ordered PbS₀.₅Se₀.₅ (I4̄2d) / LDA (remark: without LO-TO splitting) / highest zone-center phonon frequency: 190 cm-1
SnNi₄Zr (F4̄3m) / r²SCAN (remark: without LO-TO splitting) / highest zone-center phonon frequency: 349 cm-1
Pb₂Ge₃C (Imm2), lattice parameters set to Sn₂Ge₃C values / PBEsol (remark: without LO-TO splitting) / highest zone-center phonon frequency: 637 cm-1
Rb₃AsO₄ (P6₃) / SevenNet-0 (machine-learned potential) (remark: without LO-TO splitting) / highest zone-center phonon frequency: 764 cm-1
anatase TiO₂, -0.75% uniaxial strain parallel to [100] / r²SCAN (remark: without LO-TO splitting) / highest zone-center phonon frequency: 643 cm-1; vs experiment: unstrained TiO2 (anatase, I41/amd): highest zone-centre phonon = 639 cm⁻¹ (powder, Raman)
ordered Hf₀.₅Ti₀.₅Ru (Fm3̄m), (001) biaxial strain, ε = -1.2% / r²SCAN (remark: without LO-TO splitting) / highest zone-center phonon frequency: 247 cm-1
SnZn₂S₄ (I4̄) / r²SCAN (remark: without LO-TO splitting) / highest zone-center phonon frequency: 358 cm-1
AuNiMg₂ (Fm3̄m) / EAM (force field) (remark: without LO-TO splitting) / highest zone-center phonon frequency: 280 cm-1
HfTiFe4 (F-43m) / r²SCAN (remark: doubtful; without LO-TO splitting) / highest zone-center phonon frequency: 379 cm-1
LiNbO3-type SnZnO₃, (112̄0) biaxial strain, ε = +3% / r2SCAN+D3(BJ)-ATM (remark: without LO-TO splitting) / highest zone-center phonon frequency: 677 cm-1
Sr3Bi2Se6 (R-3m) / rVV10 (remark: without LO-TO splitting) / highest zone-center phonon frequency: 191 cm-1
In4Al2P3Sb3 (P3m1), +0.8% uniaxial strain along [11-20] / r²SCAN (remark: without LO-TO splitting) / highest zone-center phonon frequency: 425 cm-1